Simulation summary

At the DFT-PBEsol level, AlB2-type B2Sc (space group P6/mmm) shows a stiffness matrix element C13 of 77.27 GPa, a stiffness matrix element C33 of 381.3 GPa, a stiffness matrix element C44 of 194.4 GPa, a Poisson's ratio (Voigt–Reuss–Hill average) of 0.122, a longitudinal sound velocity vl (polycrystalline) of 11.22 km s⁻¹ and a shear sound speed (polycrystalline) of 7.357 km s⁻¹.
At the DFT-PBEsol level, rhombohedral C2GeSi (space group R3m) (ε_biax = +1.6% in the (0001) plane) shows a stiffness matrix element C13 of 34.00 GPa, a stiffness matrix element C33 of 440.3 GPa, a stiffness matrix element C44 of 109.1 GPa, an energy relative to the unstrained structure of 8.564 meV atom⁻¹, a half-trace of the in-plane stress tensor (compression negative) of 7.347 GPa and a Poisson's ratio (Voigt–Reuss–Hill average) of 0.157.
At the DFT-PBEsol level, trigonal AlCuTi2 (space group P3m1) shows a stiffness matrix element C13 of 73.35 GPa, a stiffness matrix element C33 of 255.9 GPa, a stiffness matrix element C44 of 60.26 GPa, a ħω_p (directional average) of 2.842 eV, a free-carrier plasma energy in the ab plane of 3.318 eV and a c-axis Drude plasma frequency of 1.491 eV.
At the DFT-PBEsol level, tetragonal Al2CuNi (space group P4/mmm) shows a stiffness matrix element C13 of 132.0 GPa, a stiffness matrix element C33 of 182.6 GPa, a stiffness matrix element C44 of 117.7 GPa, a Poisson's ratio (Voigt–Reuss–Hill average) of 0.302, a longitudinal sound velocity vl (polycrystalline) of 6.401 km s⁻¹ and a shear sound speed (polycrystalline) of 3.411 km s⁻¹.
According to DFT-PBEsol, tetragonal Al2GaN4Sc (space group P-42m) has a stiffness matrix element C13 of 151.6 GPa, a stiffness matrix element C33 of 244.2 GPa, a stiffness matrix element C44 of 109.2 GPa, a Poisson's ratio (Voigt–Reuss–Hill average) of 0.314, a longitudinal sound velocity vl (polycrystalline) of 8.387 km s⁻¹ and a shear sound speed (polycrystalline) of 4.371 km s⁻¹.
As measured, AlLaO3 (R-3c) at ambient pressure has a C13 of 93 GPa (Brillouin scattering and ultrasound) and a C33 of 411 GPa (Brillouin scattering and ultrasound). According to DFT-PBEsol, rhombohedral AlLaO3 (at a pressure of 3 GPa) has a stiffness matrix element C13 of 107.4 GPa and a stiffness matrix element C33 of 429.3 GPa.
In experiments on O3PbTi (P4mm) at ambient pressure, the C13 is 99 GPa (single crystal, Brillouin scattering) and the C33 is 70 GPa (single crystal, Brillouin scattering). In experiments on O3PbTi (perovskite, P4mm) at ambient pressure, the C44 is 65 GPa (300 K, Brillouin scattering). In experiments on O3PbTi (tetragonal perovskite, P4mm) at ambient pressure, the Poisson's ratio is 0.2. At the DFT-PBEsol level, tetragonal O3PbTi (space group P4mm) (at a pressure of 4 GPa) shows a stiffness matrix element C13 of 103.2 GPa, a stiffness matrix element C33 of 139.8 GPa, a stiffness matrix element C44 of 64.60 GPa, a Poisson's ratio (Voigt–Reuss–Hill average) of 0.289, a longitudinal sound velocity vl (polycrystalline) of 5.330 km s⁻¹ and a shear sound speed (polycrystalline) of 2.902 km s⁻¹.
According to DFT-PBEsol, tetragonal BInN2 (space group P-4m2) has a stiffness matrix element C13 of 155.2 GPa, a stiffness matrix element C33 of 429.8 GPa, a stiffness matrix element C44 of 119.3 GPa, a Poisson's ratio (Voigt–Reuss–Hill average) of 0.278, a longitudinal sound velocity vl (polycrystalline) of 7.595 km s⁻¹ and a shear sound speed (polycrystalline) of 4.210 km s⁻¹.
According to DFT-PBEsol, tetragonal NbW2 (space group I4/mmm) has a stiffness matrix element C13 of 179.8 GPa, a stiffness matrix element C33 of 451.8 GPa, a stiffness matrix element C44 of 112.0 GPa, a Poisson's ratio (Voigt–Reuss–Hill average) of 0.305, a longitudinal sound velocity vl (polycrystalline) of 5.284 km s⁻¹ and a shear sound speed (polycrystalline) of 2.797 km s⁻¹.
At the DFT-r2SCAN level, TiAgAl2 (space group I-4m2) shows a stiffness matrix element C13 of 80.66 GPa, a stiffness matrix element C33 of 166.0 GPa, a stiffness matrix element C44 of 53.20 GPa, a ħω_p (directional average) of 4.846 eV, a free-carrier plasma energy in the ab plane of 4.388 eV and a c-axis Drude plasma frequency of 5.651 eV.
According to DFT-r2SCAN, tetragonal NbW3 (space group P4/mmm) has a stiffness matrix element C13 of 177.9 GPa, a stiffness matrix element C33 of 489.0 GPa, a stiffness matrix element C44 of 109.9 GPa, a ħω_p (directional average) of 7.000 eV, a free-carrier plasma energy in the ab plane of 6.951 eV and a c-axis Drude plasma frequency of 7.098 eV.
At the DFT-PBEsol level, hexagonal CuRu3 (space group P-6m2) shows a stiffness matrix element C13 of 158.8 GPa, a stiffness matrix element C33 of 467.3 GPa, a stiffness matrix element C44 of 97.80 GPa, a ħω_p (directional average) of 6.674 eV, a free-carrier plasma energy in the ab plane of 7.279 eV and a c-axis Drude plasma frequency of 5.259 eV.
At the DFT-PBEsol level, NbRuCo2 (space group P4/mmm) shows a stiffness matrix element C13 of 199.8 GPa, a stiffness matrix element C33 of 397.2 GPa, a stiffness matrix element C44 of 184.3 GPa, a ħω_p (directional average) of 5.410 eV, a free-carrier plasma energy in the ab plane of 5.157 eV and a c-axis Drude plasma frequency of 5.883 eV.
At the DFT-PBEsol level, AlB2-type B2Y shows a stiffness matrix element C13 of 86.38 GPa, a stiffness matrix element C33 of 350.8 GPa, a stiffness matrix element C44 of 172.2 GPa, a Poisson's ratio (Voigt–Reuss–Hill average) of 0.144, a longitudinal sound velocity vl (polycrystalline) of 8.658 km s⁻¹ and a shear sound speed (polycrystalline) of 5.581 km s⁻¹.
At the DFT-PBEsol level, rhombohedral SiTiZr (space group R3m) shows a stiffness matrix element C13 of 88.92 GPa, a stiffness matrix element C33 of 168.4 GPa, a stiffness matrix element C44 of 81.63 GPa and a Poisson's ratio (Voigt–Reuss–Hill average) of 0.354.
At the DFT-PBEsol level, trigonal CMoV (space group P3m1) shows a stiffness matrix element C13 of 150.3 GPa, a stiffness matrix element C33 of 478.8 GPa, a stiffness matrix element C44 of 120.8 GPa, a ħω_p (directional average) of 5.144 eV, a free-carrier plasma energy in the ab plane of 4.881 eV and a c-axis Drude plasma frequency of 5.634 eV.
According to DFT-PBEsol, trigonal AgAuSn2 (space group P-3m1) has a stiffness matrix element C13 of 54.70 GPa, a stiffness matrix element C33 of 143.7 GPa, a stiffness matrix element C44 of 30.04 GPa, a ħω_p (directional average) of 7.221 eV, a free-carrier plasma energy in the ab plane of 7.690 eV and a c-axis Drude plasma frequency of 6.177 eV.
At the DFT-PBEsol level, RbLaS2 (space group R-3m) shows a stiffness matrix element C13 of 24.26 GPa, a stiffness matrix element C33 of 61.30 GPa, a stiffness matrix element C44 of 22.09 GPa, a Poisson's ratio (Voigt–Reuss–Hill average) of 0.261, a longitudinal sound velocity vl (polycrystalline) of 4.212 km s⁻¹ and a shear sound speed (polycrystalline) of 2.394 km s⁻¹.
At the rev-vdW-DF2 level, rhombohedral Ge2STe (space group R3m) (ε_biax = -0.75% in the (0001) plane) shows a stiffness matrix element C13 of 25.44 GPa, a stiffness matrix element C33 of 41.74 GPa, a stiffness matrix element C44 of 38.10 GPa, an energy relative to the unstrained structure of 0.823 meV atom⁻¹, a half-trace of the in-plane stress tensor (compression negative) of -0.750 GPa and a Poisson's ratio (Voigt–Reuss–Hill average) of 0.226.
According to DFT-PBEsol, ZrSiC2 (space group P3m1) has a stiffness matrix element C13 of 131.8 GPa, a stiffness matrix element C33 of 225.5 GPa, a stiffness matrix element C44 of 32.44 GPa, a Poisson's ratio (Voigt–Reuss–Hill average) of 0.357, a longitudinal sound velocity vl (polycrystalline) of 7.200 km s⁻¹ and a shear sound speed (polycrystalline) of 3.392 km s⁻¹.
According to DFT-PBEsol, rhombohedral AlBNSb (space group R3m) has a stiffness matrix element C13 of 54.48 GPa, a stiffness matrix element C33 of 258.7 GPa, a stiffness matrix element C44 of 37.82 GPa, a Poisson's ratio (Voigt–Reuss–Hill average) of 0.284, a longitudinal sound velocity vl (polycrystalline) of 6.218 km s⁻¹ and a shear sound speed (polycrystalline) of 3.415 km s⁻¹.
At the DFT-PBEsol level, tetragonal Al2AsP (space group P-4m2) (ε_biax = +2% in the (001) plane) shows a stiffness matrix element C13 of 55.91 GPa, a stiffness matrix element C33 of 101.7 GPa, a stiffness matrix element C44 of 55.53 GPa, an energy relative to the unstrained structure of 6.030 meV atom⁻¹, a half-trace of the in-plane stress tensor (compression negative) of 2.200 GPa and a Poisson's ratio (Voigt–Reuss–Hill average) of 0.258.
According to DFT-PBEsol, hexagonal OTi (space group P63/mmc) has a stiffness matrix element C13 of 117.6 GPa, a stiffness matrix element C33 of 618.5 GPa, a stiffness matrix element C44 of 216.9 GPa, a Poisson's ratio (Voigt–Reuss–Hill average) of 0.213, a longitudinal sound velocity vl (polycrystalline) of 9.265 km s⁻¹ and a shear sound speed (polycrystalline) of 5.593 km s⁻¹.
At the DFT-PBEsol level, hexagonal LaO3Sc (space group P-6m2) shows a stiffness matrix element C13 of 51.87 GPa, a stiffness matrix element C33 of 343.6 GPa, a stiffness matrix element C44 of 23.90 GPa, a Poisson's ratio (Voigt–Reuss–Hill average) of 0.355, a longitudinal sound velocity vl (polycrystalline) of 6.286 km s⁻¹ and a shear sound speed (polycrystalline) of 2.980 km s⁻¹.